| Formula | Symmetry | Case | Functional | Remark | Result | lab value |
|---|---|---|---|---|---|---|
| WLaMgNaO₆ | C2/m | Pb on the Na site (PbNa), site fraction 1/4 | r²SCAN+rVV10 | - | net spin magnetization integrated over the cell 1 μB; largest local spin magnetic moment μ_spin 0.184 μB | - |
| CuCNS | P63mc | V substituting for Cu, 1 in 8 | N12-SX | doubtful | calculated width of the largest electronic gap close to EF 0.739 eV | undoped CuCNS (P63mc): band gap = 3.6 eV |
| Sr₄SiGeO₈ | F222 | - | DFT-PBEsol | - | volume per atom 15 Å³/atom | - |
| SnCo₃Ta₂ | P6₃/mmc | - | DFT-PBEsol | - | elastic stiffness constant C33 399.9 GPa; elastic stiffness constant C44 64.63 GPa; Poisson's ratio (Hill) 0.335; longitudinal sound velocity vl (polycrystalline) 5.152 km s⁻¹; transverse wave speed cT in a polycrystalline solid 2.569 km s⁻¹; ΘD (elastic) 357.6 K | - |